First-principles data

| formula | space group | system | method | remark | highest zone-center phonon frequency [cm-1] | experimental value |
|---|---|---|---|---|---|---|
| Fe2Ga3 | P-3m1 | - | HSE06 | without LO-TO splitting | 272 | - |
| Ba2TiSnO6 | Fm-3m | - | PET-MAD-S 1.6+D3(BJ) (machine-learned potential) | without LO-TO splitting | 760 | - |
| RbLiZnF6 | P312 | ε = +1.5% along [0001], all other strain components zero | GGA-PBEsol | without LO-TO splitting | 461 | - |
| MgZnRh2N2 | P4/mmm | - | PET-OMAD-S (machine-learned potential) | without LO-TO splitting | 677 | - |
| K2Bi2O2SSe | P4mm | - | rVV10 | without LO-TO splitting | 393 | - |
| CoTiO3 | R-3 | - | GGA-PBEsol | without LO-TO splitting | 652 | highest zone-centre phonon 693 cm⁻¹ (ilmenite, single crystal, 300 K, polarized Raman scattering) |
| TaV4Mo3 | P4/mmm | - | PET-OMat-S (machine-learned potential) | without LO-TO splitting | 278 | - |
| Zr2FeRh | P4/mmm | - | GGA-PBEsol | without LO-TO splitting | 255 | - |
| ZrTi2GeO8 | I-4 | on the lattice of Hf2ZrGeO8 | PBEsol0 | without LO-TO splitting | 740 | - |
| HfPdSi | C2/m | - | r²SCAN | without LO-TO splitting | 469 | - |
| BaMn2Bi2 | I4/mmm | - | MACE-MPA-0 (machine-learned potential) | without LO-TO splitting | 152 | - |
| ordered Ta0.5Nb0.5CoSi | P-4m2 | (001) plane strained biaxially by -0.75% | r²SCAN | without LO-TO splitting | 378 | - |
| delta′-Ti2N | I41/amd | (001) plane strained biaxially by +2% | GFN1-xTB (tight binding) | without LO-TO splitting | 334 | - |
| Al2InP3 | P6322 | -3.6% biaxial strain in the (10-10) plane, other dimensions held | HSE06 | without LO-TO splitting | 416 | - |
| MgLi2SnTe4 | I-4 | - | r²SCAN | without LO-TO splitting | 316 | - |
| HfTiVN3 | P3m1 | (0001) plane strained biaxially by -1.6% | GGA-PBEsol | without LO-TO splitting | 604 | - |
| Zn3BeN2O | P4/mmm | - | GGA-PBEsol | without LO-TO splitting | 1235 | - |
| Nb5Mo3 | P4/mmm | - | HSE06 | without LO-TO splitting | 260 | - |
| BaNi2Cd | R-3m | in the unit cell of BaRh2Cd | r²SCAN | without LO-TO splitting | 166 | - |
| BeZn4S2Se3 | R3m | - | r²SCAN | without LO-TO splitting | 546 | - |
| Ta2O5 | Pmmn | (001) plane strained biaxially by -2% | GGA-PBEsol | without LO-TO splitting | 1052 | - |
| spinel MgV2O4 | Fd-3m | +2% biaxial strain in the (001) plane | GGA-PBEsol | not the ground state; without LO-TO splitting | 663 | - |
| Pd5SbGe | P4/mmm | - | GGA-PBEsol | without LO-TO splitting | 245 | - |
| Ti4NbWAl6 | C2/m | - | PET-OMat-S (machine-learned potential) | without LO-TO splitting | 329 | - |
| V6NiPt | Pm-3 | in the unit cell of Ta6NiPt | GGA-PBEsol | without LO-TO splitting | 176 | - |
| ScAgCuIn | F-43m | (001) plane strained biaxially by -2% | GGA-PBEsol | without LO-TO splitting | 222 | - |
| ordered BeSe0.25Te0.75 | P-4m2 | - | LDA | without LO-TO splitting | 568 | - |
| Ag2SiSe3 | Cmc21 | - | PET-OMAD-S (machine-learned potential) | without LO-TO splitting | 440 | - |
| PbGeSi4 | Imm2 | - | PET-OMAD-S (machine-learned potential) | without LO-TO splitting | 448 | - |
| KGdTe2 | R-3m | +0.8% uniaxial strain along [0001] | HSE06 | without LO-TO splitting | 150 | - |
| Bi2ScAlO6 | R3 | - | r2SCAN+D3(BJ) | without LO-TO splitting | 723 | - |
| LiBa2AgSb2 | P-6m2 | - | GGA-PBEsol | without LO-TO splitting | 342 | - |